Simulation summary

Task: estimate the r2SCAN-L result for Ta2Zr5 in I4/mmm.
Answer: theoretical electronic band gap 0.0 eV

Q: What does r2SCAN+D4 give for pyroxene-type BiGaO3 (+0.75% biaxial strain in the (010) plane)?
A: The theoretical electronic band gap is 2.4 eV.

Q: What does GLLB-SC give for BaSrMg4As4 in C2/m?
A: The theoretical electronic band gap is 2.5 eV.

Q: What does HSE06+D3(BJ) give for Zr3TiP2Se4 in Pm?
A: The theoretical electronic band gap is 0.0 eV.

Task: estimate the HSE06 result for Sr2CdO3 in I4/mmm (at 16 GPa).
Answer: theoretical electronic band gap 3.3 eV

Q: What does HSE06 give for BaCdSn in Imm2?
A: The theoretical electronic band gap is 0.0 eV.

Q: What does HSE06 give for MoZn3 in P4/mmm (on the lattice of TaZn3)?
A: The theoretical electronic band gap is 0.0 eV.

Task: estimate the r²SCAN result for InGaAlAs3 in P3m1.
Answer: theoretical electronic band gap 0.6 eV

Q: What does HSE06 give for CuNiGaAl in P4mm (on the lattice of PdNiGaAl)?
A: The theoretical electronic band gap is 0.0 eV.

Task: estimate the HSE06 result for CsNa2Bi in Fm-3m.
Answer: theoretical electronic band gap 0.5 eV

Task: estimate the LDA (VWN) result for tetrabromosilane in I-42m (at 4 GPa).
Answer: theoretical electronic band gap 3.6 eV

Q: What does r²SCAN give for CsCaP in P4/nmm (at 8 GPa)?
A: The theoretical electronic band gap is 1.6 eV.

Task: estimate the LDA (VWN) result for YHAt2 in P6_3/mmc.
Answer: theoretical electronic band gap 2.3 eV

Q: What does LDA give for InGaAl2Sb4 in Cm?
A: The theoretical electronic band gap is 0.5 eV.

Task: estimate the rev-vdW-DF2 result for CuPt-ordered InAlP2 in R3m (-2% biaxial strain in the (0001) plane).
Answer: theoretical electronic band gap 1.1 eV
In the lab, In0.5Al0.5P (zincblende random alloy, F-43m) shows a smallest direct gap of 2.6 eV (film, low-temperature optical absorption).

Q: What does r²SCAN give for α-boron (+1.5% uniaxial strain along [11-20])?
A: The theoretical electronic band gap is 1.6 eV.
When unstrained B (phase not stated) is measured, the band gap is 1.6 eV.

Q: What does DD-RSH-CAM+SOC give for bismuth sodium titanate in Imm2?
A: The theoretical electronic band gap is 4.1 eV.
In the lab, Bi0.5Na0.5TiO3 (rhombohedral perovskite, R3c) shows a band gap of 3.3 eV.

Q: What does GW (G₀W₀@r2SCAN) give for In4AlAs4Sb in R3m (remark: doubtful: the result may have an error that comes from the set-up or the analysis)?
A: The theoretical electronic band gap is 0.5 eV.

Q: What does WC give for LiRh2NiC in P4/mmm (on the lattice of MgRh2NiC)?
A: The theoretical electronic band gap is 0.0 eV.

Q: What does MS-B86bl give for NiPt2Au9 in C2/m?
A: The theoretical electronic band gap is 0.0 eV.

Q: What does SCAN give for ZrNiCuAl in P-3m1?
A: The theoretical electronic band gap is 0.0 eV.

Q: What does BLYP give for Fe3Ge in Pm-3m (+0.8% biaxial strain in the (001) plane)?
A: The theoretical electronic band gap is 0.0 eV.

Q: What does HSE06 give for ZrV4Mo3 in P4/mmm?
A: The theoretical electronic band gap is 0.0 eV.

Q: What does HSE06 give for YAl2Ga2 in I4/mmm?
A: The theoretical electronic band gap is 0.0 eV.

Task: estimate the HSE06 result for Ba2GeSe4 in Ama2.
Answer: theoretical electronic band gap 2.8 eV

Q: What does r2SCAN0 give for Sr2Ga2Al2TeS7 in Cm?
A: The theoretical electronic band gap is 4.7 eV.

Task: estimate the LDA result for Rb2K2CdP2 in R-3m.
Answer: theoretical electronic band gap 0.6 eV

Q: What does HSE06+D3(BJ) give for H2AlCl5 in P1?
A: The theoretical electronic band gap is 6.8 eV.

Task: estimate the HSE06 result for NiO2F2 in P-1 (-2.4% uniaxial strain along [010]).
Answer: theoretical electronic band gap 2.2 eV

Q: What does HSE06 give for calcium peroxide in Pna2_1 (-3% biaxial strain in the (001) plane)?
A: The theoretical electronic band gap is 5.9 eV.

Task: estimate the HSE06 result for PbCd4Se5 in Imm2.
Answer: theoretical electronic band gap 2.0 eV

Q: What does MS1 give for MgLa2 in Cmcm (+0.5% biaxial strain in the (001) plane)?
A: The theoretical electronic band gap is 0.0 eV.